Computed values

AsBiNi2PSb [P21] by MS-PBEl -> D(E) averaged from about 0.4 eV below to about 0.4 eV above EF 0.388 states/eV per atom
CoLaPb2Si [Fmm2] by MACE-MPA-0 (machine-learned potential) -> average volume per atom 23.8 Å³ per atom
Br2HTl [I4/mcm], (1 0 0) slab, t_film = 3.7 Å by hybrid DFT (HSE06) -> calculated direct gap Eg,dir 4.016 eV
Ag3Sn, (100) film, thickness ≈ 9 Å, indexed as {11-20} in the underlying hexagonal cell by hybrid DFT (HSE06) (remark: doubtful) -> D(E) averaged from about 0.2 eV below to about 0.2 eV above EF 0.364 states/eV per atom
Mg3SnZn2 [P4/mmm], neutral zinc-site vacancy (V_Zn), 54 atoms/cell by BLYP (remark: doubtful) -> D(E) averaged from about 0.4 eV below to about 0.4 eV above EF 0.338 states/eV per atom
AlNTi [I-4m2], vanadium dopant on a titanium site, substitution level 1/10 by DFT (r2SCAN) -> energy of substitution 0.50 eV
MoP2 [Cmc21], arsenic dopant on a phosphorus site (As_P) (5-fold site), 12.5% As-doped by rev-vdW-DF2 -> D(E) averaged from about 0.4 eV below to about 0.4 eV above EF 0.194 states/eV per atom
LuO6ScY2 [P-6m2], neutral yttrium self-interstitial (Y_i), 30 atoms/cell by DFT (r2SCAN) (remark: doubtful: the moment doesn't fit the electron count, so bands are partly filled on this k-mesh) -> calculated largest energy gap near the Fermi level 2.314 eV, calculated HOMO-LUMO energy gap ΔEHL 0.000 eV
AuIn2Pd2, (100) film, approximately 11 Å thick, indexed in the ordered unit cell, with Sb on the outermost In sites by TM -> D(E) averaged from about 0.2 eV below to about 0.2 eV above EF 0.414 states/eV per atom
PSZr [P4/nmm], (1 0 0) slab, t_film = 5.3 Å by MACE-MPA-0 (machine-learned potential) -> E_surf 1.10 J m-2
CGeHf3N [P-3m1], arsenic dopant on a germanium site (As_Ge), substitution level 1/6 by SevenNet-0 (machine-learned potential) -> energy of substitution -0.33 eV
La3MgZn4 [R-3m] by DFT (PBEsol) -> elastic stiffness coefficient c33 78.88 GPa, elastic stiffness coefficient c44 20.28 GPa, polycrystalline Poisson's ratio ν (Hill average) 0.306, longitudinal acoustic velocity (polycrystalline average) 3.642 km s⁻¹, transverse acoustic velocity vT in polycrystalline form 1.926 km s⁻¹, Debye characteristic temperature from elastic data 223.6 K
PtPdTe2Se2 [Pc] by PBEsol+DMFT -> largest lasting magnetic moment of any d shell in the paramagnetic regime 0.039 μ_B, maximum short-time (τ = 0) d-shell moment 0.815 μ_B
CoPt3Se8 [R-3m], sheet, thickness 1 layer by rVV10 -> D(E) averaged from about 0.2 eV below to about 0.2 eV above EF 0.895 states/eV per atom
HfO8SiTi2 [P2/m], neutral silicon-on-titanium antisite (Si_Ti), 48 atoms/cell by DFT (r2SCAN) -> mean radial displacement of the defect's first coordination shell (positive outward) -0.136 Å, maximum atomic displacement in the host lattice 0.158 Å
HfZrCSi [P4/mmm], (110) surface, 5.0 Å film by r2SCAN+SOC (remark: doubtful) -> work function Φ 4.81 eV
Ag3GaIn2Se6 [C2], neutral indium-on-silver antisite (In_Ag) (site 1 of 4), 24-atom supercell, elemental reference states by DFT (PBEsol) -> energy of formation 0.73 eV
Bi3S3Se [P21/m], (0 1 0) slab, t_film = 7.7 Å by hybrid DFT (HSE06) -> calculated band gap Eg 0.91 eV
AuGa3Ge2La3 [P-62m], (10-10) slab, t_film = 18.9 Å by DFT (PBEsol) -> D(E) averaged from about 0.2 eV below to about 0.2 eV above EF 0.469 states/eV per atom
CGaMnMo [P-3m1], (11-20) slab, t_film = 4.4 Å by DFT (r2SCAN) -> E_surf 2.12 J m-2
Co2FePt [I-4m2], (1 0 0) slab, t_film = 7.2 Å by HISS -> net spin moment 1.91 Bohr magnetons per atom
LaMgNi2P2 [P-3m1], (11-20) slab, t_film = 4.0 Å by PET-OMat-S (machine-learned potential) -> E_surf 0.96 J m-2
Mg2O8V2Zn [C2/m] by DFT (PBEsol) -> bulk modulus B0 122 GPa
Ce4N2Se3 [C2/c], (0 1 0) slab, t_film = 9.9 Å by DFT (PBEsol) -> D(E) averaged from about 0.2 eV below to about 0.2 eV above EF 2.872 states/eV per atom, spin polarisation of the electronic states near the Fermi level 89.14 %, maximum local spin moment 0.730 μ_B
Mo4NbTa2Ti [R-3m], neutral titanium-on-tantalum antisite (Ti_Ta), 32-atom supercell, elemental reference states by MS-PBEl (remark: doubtful: it includes the strain energy of another functional's geometry) -> energy of formation 0.41 eV
gamma-GeMg2O4 by revTPSS -> calculated band gap Eg 3.35 eV; vs lab value: GeMg2O4 (spinel, Fd-3m): optical gap 5.1 eV (film, spectroscopic ellipsometry)
FeGdSi [P4/nmm], neutral iron self-interstitial (Fe_i), 24-atom supercell, elemental reference states by DFT (PBEsol) -> energy of formation 1.74 eV
IrPt2 [P-3m1], (10-10) surface, 21.5 Å film by r2SCAN+SOC -> D(E) averaged from about 0.2 eV below to about 0.2 eV above EF 1.326 states/eV per atom
C2NTi6 [P42/mnm], (1 0 0) slab, t_film = 9.9 Å by HISS (remark: doubtful: it includes the strain energy of another functional's geometry) -> E_surf 3.05 J m-2
Au4Ba3Pd4Ru [P2] by PET-OMat-S (machine-learned potential) -> Debye characteristic temperature from elastic data 196.7 K
chalcopyrite AgInS2 [I-42d], Rh substituting for Ag, 1 in 8 by r2SCANh -> calculated largest energy gap near the Fermi level 0.739 eV, calculated HOMO-LUMO energy gap ΔEHL 0.000 eV, total spin moment per cell 2 μ_B, maximum local spin moment 1.381 μ_B; vs lab value: undoped AgInS2 (I-42d): band gap 1.87 eV (300 K)
Ba2BrInO3 [P4/nmm] by hybrid DFT (HSE06) -> average volume per atom 20.3 Å³ per atom